DFT-r2SCAN gives Pb$_3$Se$_2$Ta [P-6m2, hexagonal] (without spin polarization) a density of 9.93 g/cm³, a cohesive energy E$_c$ of 4.05 eV per atom and a density of states at the Fermi level of 0.46 per eV per atom.
DFT-HSE06 predicts that tetragonal thallium indium diselenide has a theoretical band gap of 1.13 eV. Measurements on TlInSe2 (I4/mcm) find a band gap of 1.12 eV (thermal gap from electrical transport).
DFT-r2SCAN gives IrPSb [P2$_1$/c, monoclinic] a formation energy from the elements of -0.64 eV per atom.
r²SCAN+D4 gives Cl$_3$H$_3$NP [Cmc2$_1$, orthorhombic] (without spin polarization) a formation energy from the elements of -0.62 eV per atom.
DFT-HSE06 gives Cs4Rb2Br3Cl3 [I4/mmm] a theoretical band gap of 6.13 eV.
DFT-PBE gives beta-PtTi an atomic volume of 16.1 Å³/atom. In the lab, it shows a volume of 16.26 Å³/atom (diffraction).
DFT-r2SCAN predicts that CsCuF4 [P-62m] has a density of 4.53 g/cm³, an energy relative to the most stable decomposition products of -32 meV/atom and a cohesive energy E$_c$ of 3.56 eV per atom.
DFT-r2SCAN gives Zn2Ni3Co2Se7 [C2] a density of 5.51 g/cm³ and a cohesive energy E$_c$ of 3.56 eV per atom.
DFT-PBE gives ScZn$_2$Zr [Fm-3m, cubic] a formation energy from the elements of -0.31 eV per atom.
DFT-HSE06 predicts that P$_4$RuSi$_2$ [Cm, monoclinic] has a theoretical band gap of 1.56 eV.
DFT-r2SCAN gives CdI2-type germanium diiodide [P-3m1, trigonal] a formation energy from the elements of -0.31 eV per atom. In experiments on it, the formation enthalpy is -77.83 kJ/mol (powder, 298 K, solution calorimetry).
DFT-r2SCAN gives Hf$_2$MnO$_6$Sr [Pmc2$_1$, orthorhombic] an atomic volume of 13.1 Å³/atom.
r²SCAN+D4 predicts that Au$_3$BiS$_3$ [P6$_3$, hexagonal] has a density of 9.03 g/cm³ and an energy relative to the most stable decomposition products of 192 meV/atom.
r²SCAN+U gives CrO$_2$Sc [R-3m, rhombohedral] a shear elastic modulus of 61 GPa and a modulus of elasticity of 159 GPa.
r²SCAN+rVV10 predicts that CsAlTi2O6 [Immm] has a theoretical minimum direct energy gap of 3.54 eV.
DFT-r2SCAN predicts that CrS$_2$Tl [R-3m, rhombohedral] has a max. atomic moment of 2.83 μB, a J$_s$ of 0.42 T, an unsigned degree of spin polarisation at E$_F$ of 88 % and a min(E$_{non}$-FM) − E$_{FM}$ of 2 meV per magnetic atom. In experiments on CrS2Tl (phase not stated), the saturation moment per atom is 0.497 μB (powder, 3 K).
r²SCAN+U predicts that FeLi$_3$O$_4$ [Pmn2$_1$, orthorhombic] has a density of 2.84 g/cm³ and an energy relative to the most stable decomposition products of 119 meV/atom.
r²SCAN with spin-orbit coupling gives CdPdCl4 [P-421m] a VBM spin splitting (r2SCAN) of 6 meV, a Rashba spin-orbit coupling strength at the top of the valence band in r2SCAN of 0.10 eV Å, a uniaxial share of the spin texture around the valence band maximum, calculated with r2SCAN of 50 %, a r²SCAN-calculated overall uniaxial share of spin polarisation at the valence band edge of 50 % and a r²SCAN spin-splitting energy ΔE at the CBM of 2 meV.
r²SCAN+U gives quadruple perovskite CeCu3Fe4O12 a max. atomic moment of 3.89 μB, a J$_s$ of 0.00 T, an unsigned degree of spin polarisation at E$_F$ of 0.0 % and a min(E$_{non}$-FM) − E$_{FM}$ of -121 meV per magnetic atom.
HSEsol gives zinc phosphorus trisulfide [C2/m, monoclinic] a theoretical band gap of 3.17 eV. In the lab, Zn2P2S6 (C2/m) shows a band gap of 3.5 eV.
r²SCAN+rVV10 predicts that thallium selenite [Cm, monoclinic] has a density of 7.58 g/cm³ and a cohesive energy E$_c$ of 3.59 eV per atom.
DFT-r2SCAN predicts that ilmenite-type magnesium metagermanate [R-3, rhombohedral] has an optical dielectric constant calculated with r2SCAN of 3.38.
DFT-r2SCAN gives Ge$_3$Hg$_6$Se$_{11}$ [P1, triclinic] (without spin polarization) a theoretical minimum direct energy gap of 1.14 eV.
DFT-PBE gives silica [C2/c, monoclinic] a density of 2.41 g/cm³, an energy relative to the most stable decomposition products of 10 meV/atom and a cohesive energy E$_c$ of 6.38 eV per atom. When SiO2 (hexagonal) is measured, the density is 2650 kg/m³ (298 K). When SiO2 (quartz, P3121) is measured, the cohesive energy is 446 kcal/mol (298 K).